Calculations on 27R-silicon carbide (space group R3m, #160) (+3% isotropic strain within the (0001) plane) with GFN1-xTB (tight binding) yield a volume of 11.9 Å3/atom. As measured, unstrained SiC (27-layer polytype, R3m) has a volume of 10.34 Å³/atom (diffraction).